Simulation summary

W [P63/mmc] by LAK => volume 16.6 Å³/atom; vs lab value: W (Im-3m): volume = 15.85 Å³/atom (diffraction)
SnSi2O6 [C2], -0.5% uniaxial strain along [100] by DFT (PBE) => volume 14.8 Å³/atom
sodium zinc phosphide NaZnP [P6₃mc, #186] by DFT (PBEsol) => volume 22.0 Å³/atom
Co-Pt-Ni compound Co₂PtNi₂ [R-3m, #166], +0.8% isotropic strain within the (0001) plane by PET-OMat-S (machine-learned potential) => volume 12.2 Å³/atom
hafnium vanadium carbide HfV₄C₃ [P6₃/mmc, #194], 2.5 GPa by GFN1-xTB (tight binding) (remark: doubtful: it relaxed to a cell whose proportions differ from the given one's by over 8%) => volume 10.7 Å³/atom
RuNiAl2 [P4/mmm] by r2SCAN meta-GGA => volume 12.6 Å³/atom
GePbCSn [P3m1, #156] by DFT (PBE) => volume 23.6 Å³/atom
hafnium titanium oxide HfTi₃O₈ [C2/m, #12], -0.8% axial strain in the [001] direction by DFT (PBE) => volume 11.2 Å³/atom
HfZrS4 [P-4m2] by r2SCAN meta-GGA => volume 20.6 Å³/atom
AuK₂SbCl₆ [Fm-3m, #225] by DFT (PBE) => volume 31.2 Å³/atom
zinc antimonide Zn₂Sb [P4/nmm, #129] by DFT (PBE) => volume 21.0 Å³/atom
Al5P2As3 [Cm] by GFN1-xTB (tight binding) => volume 21.5 Å³/atom
CaTiCd4Sb4 [P2/m] by RPBE => volume 28.7 Å³/atom
SnSiGe2 [P3m1], P3m1 order with 17% unlike pairs by DFT (PBE) => volume 25.8 Å³/atom
zinc blende ZnS by DFT (PBE) => volume 20.2 Å³/atom; vs lab value: volume = 19.84 Å³/atom (diffraction)
BaSc2SnO6 [R32], at 8 GPa by DFT (PBEsol) => volume 12.5 Å³/atom